Q: What does HSE06 give for orthorhombic MgHgZn2O4 (Pmm2, #25)?
A: The computed band gap is 1.5 eV.

Task: estimate the DD-r²SCANH result for triclinic IBrCl2 (P-1, #2) (under 4 GPa).
Answer: computed band gap 2.7 eV

Q: What does HSE06 give for orthorhombic B4PAs2Sb (Pmm2, #25) (+1% equibiaxial strain in (100))?
A: The computed band gap is 1.3 eV.

Q: What does r²SCAN0 give for tetragonal Al5AsSb4 (I-4m2, #119)?
A: The computed band gap is 2.4 eV.

Q: What does HSE06 give for orthorhombic MgCd2Zn2O5 (Imm2, #44)?
A: The computed band gap is 1.9 eV.

Q: What does HSE06 give for orthorhombic Pb2AlNbO6 (Pmm2, #25)?
A: The computed band gap is 2.8 eV.

Q: What does r²SCAN+SOC give for monoclinic In3SbS3 (Cm, #8)?
A: The computed band gap is 0.3 eV.

Q: What does optB88-vdW give for tetragonal Pt5Au (P4/mmm, #123)?
A: The computed band gap is 0.0 eV.

Q: What does PBEsol give for orthorhombic TlInS (Cmcm, #63) (-0.8% equibiaxial strain in (001))?
A: The computed band gap is 0.0 eV.

Task: estimate the r²SCANh result for tetragonal CaB2C2 (I4/mcm, #140).
Answer: computed band gap 1.1 eV

Q: What does vdW-DF-C09 give for monoclinic Ca2Pb3O8 (C2/m, #12) (under 15 GPa)?
A: The computed band gap is 1.1 eV.

Q: What does LDA give for triclinic Li3MgSc4Pt4 (P-1, #2)?
A: The computed band gap is 0.0 eV.

Q: What does SCAN0 give for monoclinic InAlTe3 (P2_1/m, #11) (in the BiAlTe3 lattice)?
A: The computed band gap is 1.9 eV.

Q: What does HISS give for cubic SnGe5N8 (F-43m, #216) (-1.6% equibiaxial strain in (001))?
A: The computed band gap is 3.9 eV.

Task: estimate the HISS result for rhombohedral InAl4PAs4 (R3m, #160).
Answer: computed band gap 1.7 eV

Task: estimate the mBJ result for delafossite AgAlO2 (R-3m, #166).
Answer: computed band gap 2.3 eV
In the lab, it shows a band gap of 3.2 eV (3-layer polytype, powder, diffuse reflectance).

Task: estimate the BLYP result for orthorhombic GaAl3N2As2 (Cmm2, #35).
Answer: computed band gap 0.0 eV

Q: What does AM05+SOC give for rhombohedral Au2Cu3 (R-3m, #166)?
A: The computed band gap is 0.0 eV.

Q: What does SG4 give for cubic GeTe (remark: doubtful: the gap is so narrow that the bands may be crossed or inverted)?
A: The computed band gap is 0.1 eV.
Experimentally, GeTe (R3m) has an optical gap of 0.8 eV (crystalline, approximate absorption edge, probably Burstein-shifted above the true gap).

Q: What does HISS give for monoclinic Cd3HgS3Te (Pc, #7)?
A: The computed band gap is 1.9 eV.

Q: What does HSE06 give for rhombohedral SnGe (R-3m, #166) (under 2 GPa)?
A: The computed band gap is 0.0 eV.

Task: estimate the HSEsol result for AlB2-type TiB2 (P6/mmm) (-1.2% biaxial strain in the (10-10) plane).
Answer: computed band gap 0.0 eV
As measured, unstrained TiB2 (P6/mmm) has a band gap of 0 eV (a metal, no gap).

Task: estimate the PBEsol result for monoclinic Cu3PSSe3 (Cm, #8) (remark: doubtful: the gap is so narrow that the bands may be crossed or inverted).
Answer: computed band gap 0.1 eV

Q: What does HSE06+D3(BJ) give for rhombohedral InSbTe3 (R3m, #160)?
A: The computed band gap is 0.3 eV.

Task: estimate the B1WC result for Cu2MgGeSe4 (I-4).
Answer: computed band gap 1.3 eV

Task: estimate the LDA result for Y2Se3 (Fddd) (on the lattice of Y2S3).
Answer: computed band gap 0.7 eV

Task: estimate the HSE06 result for rhombohedral GaAlNAs (R3m, #160) ([0001], [11-20] shear strain component = +1.2%).
Answer: computed band gap 0.0 eV

Task: estimate the r²SCAN+SOC result for hexagonal HfMoCN (P-6, #174).
Answer: computed band gap 0.0 eV

Task: estimate the HSE06 result for rocksaline MgMoN2 (under 3 GPa).
Answer: computed band gap 1.3 eV

Task: estimate the HSE06 result for rhombohedral Zn3MoO6 (R3, #146) (-1% equibiaxial strain in (0001)).
Answer: computed band gap 3.2 eV

Task: estimate the HSE06 result for rhombohedral B5P3Sb2 (R3m, #160) (+3% equibiaxial strain in (0001)).
Answer: computed band gap 0.9 eV

Q: What does HSE12s give for tetragonal Sn2CuIn (P4/mmm, #123)?
A: The computed band gap is 0.0 eV.